Simulation summary

Task: estimate the SCAN result for L12 TaCo3 (space group Pm-3m) (+1.5% biaxial strain in the (001) plane, other dimensions held).
Answer: density of states within about 0.2 eV of the Fermi level 0.662 states/eV per atom, mean Fermi velocity 2.998 10⁵ m/s, energy relative to the unstrained cell 10.04 meV/atom and mean in-plane stress, positive in tension 8.825 GPa

Task: estimate the M06-SX result for orthorhombic Al3Ga2N5 (space group Imm2).
Answer: calculated band gap 4.8 eV
In the lab, Al0.6Ga0.4N (alloy, wurtzite, P63mc) shows a band gap of 4.72 eV (film, 295 K, optical transmission).